DFT results

We ran r²SCAN+rVV10 on Pd$_{4}$PtBi$_{3}$Sb in P6$_{3}$/mmc, No. 194 and found that its G-modulus is 22 GPa and its Young's modulus E is 63 GPa.
Experiment gives Sb4O6 (phase not stated) a formation enthalpy of -1418.1 kJ/mol (298 K). We ran DFT (r2SCAN) on Sb$_{2}$O$_{3}$ in Pnma, No. 62 and found that its E$_{f}$ is -1.39 eV/atom.
When Be$_{3}$CdPo$_{4}$ in I$\bar{4}$2m, No. 121 is calculated with DFT (r2SCAN), the crystal density is 7.18 g/cm³, the E$_{hull}$ (compound itself excluded from the hull) is 33 meV atom⁻¹ and the cohesive energy is 2.80 eV/atom.
We ran r²SCAN+rVV10 on NaTa$_{2}$Sb in P4/nmm, No. 129 and found that its magnetic moment per atom is 0.00 μB/atom.
When WSi2 (I4/mmm) is measured, the volume is 13.48 Å³/atom (diffraction). We ran DFT (r2SCAN) on WSi2 in C2/m and found that its V/N is 13.4 Å³ per atom.
We ran DFT (r2SCAN) on CdGa$_{39}$N$_{40}$ in I$\bar{4}$, No. 82 and found that its E$_{f}$ is -0.60 eV/atom.
We ran DFT (r2SCAN) on Co$_{3}$NiPt$_{5}$ in C2, No. 5 and found that its magnetic moment per atom is 0.96 μB/atom.
We ran DFT (r2SCAN) on PtW$_{2}$N$_{3}$ in P$\bar{6}$m2, No. 187 and found that its bulk modulus is 340 GPa.
When GdAlTiO$_{5}$ in P$\bar{1}$, No. 2 is calculated with r²SCAN+U, the E$_{f}$ is -3.52 eV/atom.
We ran DFT (r2SCAN) on V$_\text{Cu}^{0}$ in CaY$_{3}$CuAu$_{3}$Si$_{4}$ in Cmcm, No. 63 and found that its net magnetic moment of the vacancy supercell relative to the pristine supercell is 0.00 μB.
When GdCu$_{3}$Al$_{4}$O$_{12}$ in Im$\bar{3}$, No. 204 is calculated with r²SCAN+U (remark: the magnetic order is undecided), the magnetic moment per atom is 0.35 μB/atom.
When a (12$\bar{3}$2) slab of Ni$_{3}$V$_{2}$O$_{8}$ in R$\bar{3}$m, No. 166 is calculated with DFT (r2SCAN) (remark: may be polar), the surface energy is 1.21 J/m².
We ran DFT (PBEsol) on Hf$_{2}$Ni$_{8}$ZnP in Pmmm, No. 47 and found that its crystal density is 10.33 g/cm³, its E$_{hull}$ (compound itself excluded from the hull) is 86 meV atom⁻¹ and its total density of states (TDOS) at E$_{F}$ is 0.67 per eV per atom.
We ran r²SCAN+U on Mn$_{2}$TiO$_{6}$ in P4$_{2}$/mnm, No. 136 and found that its V/N is 9.7 Å³ per atom.
In the lab, K2ZnS2 (Ibam) shows an optical gap of 3.9 eV (powder, diffuse reflectance). We ran hybrid DFT (HSE06) on K2ZnS2 in Ibam and found that its calculated lowest direct bandgap is 3.73 eV, its crystal density is 2.59 g/cm³ and its E$_{hull}$ (compound itself excluded from the hull) is -47 meV atom⁻¹.
We ran G0W0@r²SCAN on Hg2(SO4)F2 in C2/c and found that its one-shot GW band gap is 3.28 eV.